DFT results

- CaBe2As2 in P-3m1: DFT-PBEsol energy of formation -0.63 eV per atom
- IrPtNiAl3 in P4mm: DFT-PBEsol resistivity times mean free path, ρλ (in the basal plane) 11.84 10⁻¹⁶ Ω m², resistivity times mean free path, ρλ (along c) 15.29 10⁻¹⁶ Ω m², Poisson's ratio (Hill average) 0.337, longitudinal speed of sound in a polycrystal 5.252 km/s, transverse speed of sound in a polycrystal 2.603 km/s, elastic Debye temperature 368.5 K
- MgZnO2 in P-6m2: r2SCAN+D3(BJ) computed smallest direct gap 2.556 eV [measured: MgZnO2 (alloy, P63mc): band gap = 4.5 eV (film)]
- BeTe in F-43m: SCAN volume 22.4 Å³ per atom
- ZnGeN2 in R-3m, -2.4% (0001) biaxial strain: DFT-PBEsol (remark: without LO-TO splitting) top optical phonon 660 cm⁻¹ [measured: unstrained ZnGeN2 (Pna21): highest zone-centre phonon = 785.9 cm⁻¹ (single crystal, polarized micro-Raman)]
- HfTaNb2C4 in P4/mmm: DFT-PBEsol lattice constant a 4.481 Å, lattice constant c 4.484 Å, density 10.94 g/cm³, mean distance to the nearest neighbour 2.241 Å
- TaSiB2 in R-3m, at the lattice parameters of TaSiC2: DFT-PBE density of states within about 0.2 eV of the Fermi level 0.479 states/eV per atom, mean Fermi velocity 5.947 10⁵ m/s
- Li2O in Fm-3m, +2% biaxial strain in the (001) plane, other dimensions held: DFT (LDA) computed smallest direct gap 5.496 eV
- NbMoCN in P3m1: DFT-PBEsol lowest optical phonon at the zone centre (negative if imaginary) 216.7 cm⁻¹, resistivity from phonons at 300 K (in the basal plane) 17.94 μΩ cm, resistivity from phonons at 300 K (along c) 24.87 μΩ cm, electron-phonon coupling constant λ 0.144, electrons' mean free path at 300 K 15.84 nm
- zinc blende ZnSe: AM05 hole mass (harmonic mean over directions) 0.235 m_e [measured: hole mass = 0.6 m_e (zincblende)]
- B3As2Sb in P3m1: PBEsol on HSE06 bands + spin-orbit coupling electron mobility at 300 K (mean over directions) 837.9 cm²/(V s), electron mobility at 300 K (in the basal plane) 848.5 cm²/(V s), electron mobility at 300 K (along c) 816.7 cm²/(V s), hole mobility at 300 K (mean over directions) 2770 cm²/(V s), hole mobility at 300 K (in the basal plane) 3680 cm²/(V s), hole mobility at 300 K (along c) 951.2 cm²/(V s)
- CuAu-ordered GaAlAs2 in P-4m2, +2.4% biaxial strain in the (110) plane: DFT-HSE06 computed band gap 1.57 eV